Computed values

formula; space group; system; functional; remark; result; observed
KBiHf2O6; Amm2; -; r2SCAN+rVV10; -; calculated Eg^dir 4.417 eV; -
Pb₅As₃H; P6₃/mcm; -; PET-OMAD-S (machine-learned potential); -; lowest optical-branch frequency at the BZ center (negative for an imaginary mode) -197.1 cm^-1; -
CaCdSn; P-62m; -; MACE-MPA-0 (machine-learned potential); -; ΔEf -0.5 eV per atom; -
WSiC₂; Pm; -; DFT (PBEsol); doubtful: it includes the strain energy of another functional's geometry; ΔEf 0.3 eV per atom; -
cubic SrSnO₃; -; -; optB88-vdW; -; ΔEf -2.5 eV per atom; -
NaLi₂Bi₃S₆; C2/m; -; r2SCAN meta-GGA; -; atomic volume 22 Å³ per atom; -
TlGaSeTe; Fmmm; +0.8% [100] uniaxial strain; DFT (PBEsol); -; "strain-induced change in total energy 0.353 meV per atom; longitudinal stress in uniaxial tension (+) or compression (−) 0.559 GPa"; -
CuCo2MnGe2; P-3m1; +6.75% shear strain between [1-100] and [0001]; PET-OMat-S (machine-learned potential); -; "strain-induced change in total energy 5.237 meV per atom; shear stress 2.039 GPa"; -
Ni₂MnHg; Fm-3m; -; DFT (PBE); without LO-TO splitting; highest Γ-point phonon frequency 211 cm^-1; -
BiSbSe₂Cl₂; P2₁/m; -; PBE+D3; -; ΔEf -0.6 eV per atom; -
rock-salt VN; Fm-3m; -; DFT (PBE); -; K0 314 GPa; VN (Fm-3m): bulk modulus = 267.7 GPa (film, from elastic constants measured by line-focus acoustic microscopy)
Sc₅In₂N₇; Immm; -2.4% axial strain along [100] at fixed cross-section; DFT (PBEsol); -; calculated bandgap 0.7 eV; -
TiW₆; Fmmm; biaxial ε∥ = +1.2%, (001) plane; PET-OMAD-S (machine-learned potential); -; atomic volume 16 Å³ per atom; -
YP; Fm-3m; -; SevenNet-l3i5 (machine-learned potential); -; "G_VRH 48.77 GPa; Hill Young's modulus EH 124.8 GPa; c11 180.8 GPa; c12 50.72 GPa; c44 40.16 GPa"; -
AlSb; I-4m2; -; WC; -; atomic volume 23 Å³ per atom; AlSb (F-43m): volume = 28.86 Å³/atom (diffraction)
MgZnO₂; Cm; ordered Cm structure; DFT-LDA; -; atomic volume 12 Å³ per atom; -
SrPbSn₂O₆; Pmm2; -; MACE-MPA-0 (machine-learned potential); without LO-TO splitting; highest Γ-point phonon frequency 694 cm^-1; -
GaAlN2; Cm; +1% biaxial strain in the (100) plane; PBE0@PBE; -; calculated bandgap 4.8 eV; -
WC-type NbN; P-6m2; -3.6% biaxial strain in the (10-10) plane, other dimensions held; revTPSS; -; "density of states N(E) averaged over approximately EF ± 0.2 eV 0.113 states/eV per atom; strain-induced change in total energy 80.70 meV per atom; average in-plane normal stress (+ tensile, − compressive) -35.43 GPa"; -
monoclinic NbTe₂; -; under 6 GPa pressure; r2SCAN+D3(BJ)+SOC; -; total density of states (TDOS) at EF 0.344 states/eV per atom; -
TaZn₂; Fd-3m; -0.5% [111] uniaxial strain; r2SCAN+SOC; -; atomic volume 14 Å³ per atom; -
CaBi₂; Cmcm; -; DFT (PBEsol); -; ΔEf -0.6 eV per atom; -
Fe₆Co₂PtNi₃; Pm; -; EAM (force field); -; "G_VRH 43.09 GPa; Hill Young's modulus EH 118.0 GPa; VRH Poisson's ratio 0.369; isotropic aggregate VP 4.561 km s⁻¹; polycrystalline transverse sound velocity 2.080 km s⁻¹; ΘD (elastic) 309.7 K"; -
Cs₂LiSbBr₆; P4/mmm; -; PET-OMat-S (machine-learned potential); -; "G_VRH 6.59 GPa; Hill Young's modulus EH 16.95 GPa; c11 39.16 GPa; c12 8.46 GPa; c13 6.92 GPa; c33 12.82 GPa"; -
W₂Mo₂Se₃Te₅; Pm; biaxial ε∥ = +1.5%, (001) plane; r2SCAN+rVV10; -; density of states N(E) averaged over approximately EF ± 0.4 eV 0.270 states/eV per atom; -
YLuAl2O6; P-3m1; -2.4% biaxial strain in the (0001) plane; DFT (PBEsol); without LO-TO splitting; highest Γ-point phonon frequency 814 cm^-1; -
CsGa₇; R-3m; -3% [1-100] uniaxial strain; PET-OMAD-S (machine-learned potential); -; atomic volume 22 Å³ per atom; unstrained CsGa7 (R-3m): volume = 22.97 Å³/atom (diffraction)
InAu₇O₄; C2/m; -; r2SCAN meta-GGA; -; ΔEf -0.1 eV per atom; -
WReS₃Se; P3m1; -; MACE-MPA-0 (machine-learned potential); doubtful: it includes the strain energy of another functional's geometry; ΔEf -0.5 eV per atom; -
HfSSe; P3m1; -; PBE+D3(BJ); -; K0 38 GPa; -
C; Fd-3m; -0.5% biaxial strain in the (001) plane; PBEsol+D3; -; calculated bandgap 4.0 eV; unstrained C (diamond II, Fd-3m): band gap = 5.47 eV
Li3Fe4CdO8; C2/m; -; r2SCAN meta-GGA; -; maximum local spin moment 4.080 μB; -